Calculated properties

SnGeSi4C4 (space group Cm), -2.4% isotropic strain within the (010) plane | DFT-PBEsol | volume: 12.6 Å³ per atom
HfWTi3C5 (space group R3m), at a pressure of 4 GPa | MS0 | volume: 10.5 Å³ per atom
Fe3CoSi4 (space group R3), +2.4% isotropic strain within the (0001) plane | DFT-r2SCAN (remark: doubtful) | volume: 11.2 Å³ per atom
HfSiO4 (space group Cmmm) | TM | volume: 10.2 Å³ per atom [experiment: HfSiO4 (I41/amd): volume 10.73 Å³/atom (diffraction)]
Hf4FeCuP2 (space group Pm), +2% [001] uniaxial strain | DFT-r2SCAN | volume: 16.4 Å³ per atom
YMnPdGe2 (space group I-4m2) | PET-OMat-S (machine-learned potential) | volume: 18.2 Å³ per atom
CdZn3SnO6 (space group R3m) | DFT-r2SCAN | volume: 12.7 Å³ per atom
ilmenite-type ZnSnO3 (space group R-3) | DFT-r2SCAN | volume: 11.4 Å³ per atom
Mg2ZrTiO6 (space group R3) | DFT-r2SCAN | volume: 10.8 Å³ per atom
Cs5AuO2S (space group P4/mmm) | DFT-PBEsol | volume: 35.6 Å³ per atom
CsNa2AgO2 (space group I4/mmm) | MACE-MPA-0 (machine-learned potential) | volume: 19.9 Å³ per atom
PdNi4Cu4In3 (space group P3m1), at a pressure of 3 GPa | HISS | volume: 13.3 Å³ per atom
InBi2Se4 (space group R-3m) | optB88-vdW | volume: 29.0 Å³ per atom
A15 V3Ge | rSCAN | volume: 13.3 Å³ per atom [experiment: volume 13.69 Å³/atom (diffraction)]
ZrRuCoIn (space group F-43m) | MACE-MPA-0 (machine-learned potential) | volume: 16.4 Å³ per atom
Zr5Co (space group Cmmm) | PET-OMat-S (machine-learned potential) | volume: 20.9 Å³ per atom
Nb3W5 (space group Im-3m), -2.4% isotropic strain within the (001) plane | DFT-PBEsol | volume: 15.8 Å³ per atom
SnPtS4 (space group P-4m2) | PET-OMat-S (machine-learned potential) | volume: 22.8 Å³ per atom
Ti5Co2 (space group C2/c) | DFT-PBEsol | volume: 14.8 Å³ per atom
B2Se3 (space group P3121) | DFT-r2SCAN | volume: 22.1 Å³ per atom
CuGe2P3 (space group Imm2) | r²SCAN-L | volume: 19.3 Å³ per atom
Co4Ru5 (space group I4/mmm), +2% uniaxial strain along [110] | PET-MAD-S 1.6 (machine-learned potential) | volume: 12.1 Å³ per atom
Rb2SrCdSb2 (space group P-4m2) | DFT-PBEsol | volume: 37.7 Å³ per atom
WRu4 (space group I4/m) | r²SCAN+rVV10 | volume: 13.9 Å³ per atom